First-principles data

At the r²SCAN+D3(BJ)-ATM level, WGa$_3$ [Pmm2] shows a near-Fermi-level density of states (DOS, window half-width ≈ 0.2 eV) of 0.332 states/eV per atom and a mean Fermi speed of 5.659 10⁵ m/s.
At the HSE06 level, CdZn$_3$S$_3$Te [P3m1] (at a pressure of 0.5 GPa) (remark: without LO-TO splitting) shows an ω$_{max}$(Γ) of 335 1/cm.
At the r²SCAN level, ordered Ga$_{0.6}$In$_{0.4}$Bi [I$\bar{4}$m2] shows a unit cell dimension a of 4.606 Å, a cell length c of 32.63 Å, a ρ$_{calc}$ of 7.118 g/cm^3, an average nearest-neighbor distance of 2.798 Å, a d$_{min}$(Ga–first shell) of 2.771 Å and a first-shell Ga bond distance (max.) of 2.776 Å.
At the r²SCAN-L level, Na$_2$AlGaTe$_4$ [I$\bar{4}$2m] shows a volume of 28.9 Å3/atom.
According to PBEsol, LaCuGa2 [R-3m] has a Θ$_D$ (elastic) of 309.3 K.
According to MACE-MPA-0 (machine-learned potential), Rh$_3$PtAl$_4$ [Pmmm] (at a pressure of 6 GPa) (remark: without LO-TO splitting) has an ω$_{max}$(Γ) of 335 1/cm.
At the PET-OMat-S (machine-learned potential) level, HfTi$_2$Cu$_3$ [P$\bar{3}$m1] shows a bulk elastic modulus of 122 GPa.
According to LDA, NaFeO$_3$ [R$\bar{3}$c] (remark: not the ground state) has a total magnetic moment per atom of 0.00 μB per atom.
According to HSE12, BaAg$_4$La [F$\bar{4}$3m] has a near-Fermi-level density of states (DOS, window half-width ≈ 0.2 eV) of 0.618 states/eV per atom.
According to LDA, CsGaSe$_2$ [C2/c] has a theoretical bandgap of 2.31 eV.
At the HSE06 level, LiGe$_2$H$_3$O$_5$ [P1] shows a heat of formation of -1.24 eV/atom.
According to r²SCAN, orthorhombic nickel germanide [Pnma] has a unit cell dimension a of 5.289 Å, a b of 3.463 Å, a cell length c of 5.806 Å, a ρ$_{calc}$ of 8.203 g/cm^3, an average nearest-neighbor distance of 2.324 Å and a d$_{min}$(Ni–first shell) of 2.324 Å. Measurements on NiGe (Pnma) find a = 5.4, b = 3.45, c = 5.85 Å (powder, X-ray diffraction, on the paper's own axes).
At the PBEsol level, Au$_2$ZnSiTe$_4$ [I$\bar{4}$2m] (remark: without LO-TO splitting) shows an ω$_{max}$(Γ) of 321 1/cm.
At the rev-vdW-DF2 level, PNO [Cc] shows a lowest zone-center optical phonon frequency (negative if imaginary) of 213.3 1/cm.
According to PBEsol+SOC, ordered BaZn$_{0.5}$Cd$_{0.5}$ [Fm$\bar{3}$m] has a near-Fermi-level density of states (DOS, window half-width ≈ 0.2 eV) of 0.733 states/eV per atom and a mean Fermi speed of 4.908 10⁵ m/s.
At the LDA level, InAl$_2$As$_2$Sb [Pm] shows a theoretical bandgap of 0.28 eV.